We ran rev-vdW-DF2 on Ge₄S₂SeTe (space group Pm) and found that its volume is 23.5 Å³/atom.

When B₃N₂As (space group P3m1) is calculated with r2SCAN, the volume is 8.3 Å³/atom.

We ran r2SCAN on cesium sodium selenide (Cs₅NaSe₃) (space group P6̄2m) and found that its volume is 46.1 Å³/atom.

We ran r2SCAN+rVV10 on intermetallic MnFe₂Co₄Ni₅ (space group Pmmm) (under 4 GPa pressure) and found that its volume is 10.7 Å³/atom.

When Ge2Sb4SeTe7 (space group Cm) is calculated with r2SCAN+rVV10, the volume is 30.5 Å³/atom.

When YInAl2N4 (space group Pmmm) (at 2.5 GPa) is calculated with PET-OMat-S (machine-learned potential), the volume is 11.4 Å³/atom.

We ran PBEsol on C15 Laves phase BaPd₂ (space group Fd3̄m) (biaxially strained by +1.6% in the (001) plane) and found that its volume is 21.1 Å³/atom.

When B2 RuAl (space group Pm-3m) (-4.5% uniaxial strain along [001]) is calculated with PBE, the volume is 13.3 Å³/atom. In the lab, unstrained RuAl (Pm-3m) shows a volume of 13.39 Å³/atom (diffraction).